{"compound": "TiPtSi2(100) surface", "space_group": "Pmn21", "system": "8.1 Å film", "method": "WC", "electronic DOS in a window of about ±0.2 eV centered on the Fermi energy [states/eV per atom]": 0.477}
{"compound": "ordered ZnS0.5Se0.5(10-10) surface", "space_group": "P63mc", "system": "16.8 Å film", "method": "LDA", "electron affinity (EA) [eV]": 4.31}
{"compound": "ordered CdSe0.5Te0.5", "space_group": "P3m1", "method": "LDA", "formation enthalpy [eV/atom]": -0.43}
{"compound": "stishovite (SiO2)", "space_group": "P42/mnm", "method": "PBE", "calculated band gap [eV]": 5.16, "measured": "optical gap = 8.75 eV (single crystal, 290 K, optical absorption threshold)"}
{"compound": "Ga3Al2PSb4", "space_group": "Imm2", "system": "(100) surface, 4.2 Å film", "method": "SevenNet-l3i5 (machine-learned potential)", "surface formation energy [J/m2]": 0.43}
{"compound": "3C-Ag(111) surface", "system": "12.0 Å film", "method": "LDA", "work function φ [eV]": 4.84, "measured": "work function = 4.46 eV ((111) face)"}
{"compound": "W2MoS6", "system": "two-dimensional structure", "method": "PBE", "ionisation energy [eV]": 5.78}
{"compound": "MgCu2-type CaAl2", "system": "neutral nitrogen interstitial (N(i)), 24-atom cell, Ca-rich", "method": "PET-OMat-S (machine-learned potential)", "ΔE_f [eV]": -0.80}
{"compound": "CrB-type YbSi(001) surface", "system": "15.3 Å film", "method": "PET-OMat-S (machine-learned potential)", "surface formation energy [J/m2]": 1.25}
{"compound": "rock-salt ZnO(001) surface", "space_group": "Fm-3m", "system": "6.4 Å film", "method": "PBEsol", "ionisation energy [eV]": 5.15, "measured": "ZnO (P63mc): ionisation energy = 8 eV (approximate)"}
{"compound": "ordered Hf0.5Zr0.5Mo2", "space_group": "F-43m", "system": "tantalum on the zirconium site (Ta(Zr)), 1 in 4", "method": "PBEsol", "lattice parameter a [Å]": 7.492, "average distance from the dopant site to its 16 nearest neighbors [Å]": 3.125, "change in cell volume per atom [%]": -0.778}
{"compound": "CdO", "system": "(110) slab, about 14 Å thick", "method": "LDA", "lattice parameter a [Å]": 3.546, "lattice constant b [Å]": 5.015, "mean distance to the closest neighbouring atom [Å]": 2.137, "distance between the outermost atomic planes [Å]": 12.48}
{"compound": "ZrBr3", "space_group": "P63/mcm", "system": "titanium on the zirconium site (Ti(Zr)), 1 in 6", "method": "PBE+D3(BJ)", "net spin magnetisation per cell [μB]": 0.782, "highest spin magnetic moment among all atomic sites [μB]": 0.619}
{"compound": "HfTiNbN3", "space_group": "Imm2", "method": "LDA", "electronic DOS in a window of about ±0.4 eV centered on the Fermi energy [states/eV per atom]": 0.372}
{"compound": "InGaPAs", "space_group": "Cm", "system": "(010) surface, 6.2 Å film", "method": "r2SCAN", "surface formation energy [J/m2]": 0.63}
{"compound": "ordered Sn0.25Si0.75(10-10) surface", "space_group": "P-3m1", "system": "14.0 Å film, hydrogen-capped", "method": "LDA", "ionisation energy [eV]": 4.26}